formula & space group & case & expt. & method & remark & result \\
\hline
CuPt-ordered Ga2PAs & R3m & (11-20) surface, 3.9 Å film & bulk Ga2PAs (alloy, F-43m): band gap = 2.0 eV (300 K) & PBE0@PBE & - & theoretical E$_{gap}$ 3.1 eV \\
Na$_{2}$TaNbO$_{6}$ & No. 146 & - & - & RPBE & - & theoretical widest gap in the density of states around E$_{F}$ 4.238 eV; theoretical HOMO-LUMO energy gap ΔE$_{HL}$ 4.238 eV \\
YScTa$_{2}$O$_{8}$ & No. 3 & neutral point defect V$_{O}$ (next to 1 Sc, 1 Ta and 1 Y), 24-atom cell, from the pure elements & - & MACE-MPA-0 (machine-learned potential) & - & formation energy 6.6 eV \\
HfZr$_{2}$MoB$_{8}$ & No. 47 & - & - & DFT (PBEsol) & - & ΔE$_{f}$ -0.9 eV atom⁻¹ \\
Ni3Sn-type Mg$_{0.75}$Cd$_{0.25}$ & - & (0001)-oriented surface, 7.7 Å film & - & DFT (PBE) & - & theoretical E$_{gap}$ 0.0 eV \\
GeSi7 & C2/m & neutral Li interstitial, 32-atom cell & - & DFT (PBE) & - & largest atomic shift in the host crystal 0.099 Å \\
TiCuAl$_{4}$ & No. 129 & point defect Zr$_{Ti}$, 1 in 4 & - & DFT (PBE) & - & substitutional energy -0.2 eV \\
CuAu-ordered Ga2SbAs & P-4m2 & - & - & r2SCAN meta-GGA & doubtful: it includes the strain energy of another functional's geometry & excess enthalpy over a mechanical mixture of F$\bar{4}$3m GaAs and F$\bar{4}$3m GaSb 33.95 meV/atom \\